Computed values

- cubic Zn₄TeSe₃ (space group P-43m, no. 215), 2 GPa: DFT (PBE) (remark: doubtful) average ε∞ 7.912, directionally averaged long-wavelength refractive index 2.813
- SnGeSe₄, ultrathin sheet, +2.4% in-plane biaxial strain: DFT (PBE) IP 6.03 eV
- orthorhombic PtTi₂Ba₄O₁₀ (space group Cmce, no. 64), ε = +3% along [010], all other strain components zero: DFT (PBEsol) (remark: doubtful) CBM effective mass 1.47 m₀
- CsCl-type CsAu (space group Pm-3m), at 1 GPa: DFT (r2SCAN) hole eff. mass (directional harmonic avg.) 0.174 m₀
- rhombohedral AlGaSc₂O₆ (space group R3, no. 146): DFT (r2SCAN) hole eff. mass (directional harmonic avg.) 1.621 m₀
- VPtSSe3 (space group P3m1): PBE+D3(BJ) N(E) within ~0.2 eV of EF 0.463 states/eV per atom, spin polarization P close to the Fermi level 76.40 %, largest atomic spin magnetic moment 1.387 Bohr magnetons
- wurtzite gallium arsenide: DFT (PBE) elastic modulus C44 31.67 GPa
- GePb3 (space group P-4m2), at 2 GPa: DFT (PBEsol) N(E) within ~0.2 eV of EF 0.225 states/eV per atom
- monoclinic TiSi₂O₆ (space group C2, no. 5), under biaxial strain of -3% in the (001) plane: CHGNet 0.3.0 (machine-learned potential) volume 15.2 Å³ per atom
- AuIn2Sb2 (space group P-3m1), at 2 GPa: SevenNet-l3i5 (machine-learned potential) volume 24.5 Å³ per atom
- Co2Pd (space group P-3m1), -2% biaxial strain in the (0001) plane: MEAM (force field) strain energy per atom 11.81 meV per atom, average in-plane stress (tensile positive) -7.998 GPa
- Bi₄Sb₂Se₉, ultrathin sheet: DFT (PBEsol) hole eff. mass (directional harmonic avg.) 0.732 m₀
- SnZrS₄, ultrathin sheet, +1% in-plane biaxial strain: DFT (r2SCAN) IP 6.94 eV
- HfTiS4 (space group P-3m1), +1% biaxial strain in the (0001) plane: rev-vdW-DF2 theoretical bandgap 0.23 eV
- Cu2Sb (space group P4/nmm): PET-OMat-S (machine-learned potential) volume 16.5 Å³ per atom; vs experiment: volume = 16.28 Å³/atom (diffraction)
- MgH4O2Cl2 (space group C2/m), +3.38% shear strain between [001] and [010]: GW (G0W0@PBE) theoretical bandgap 8.34 eV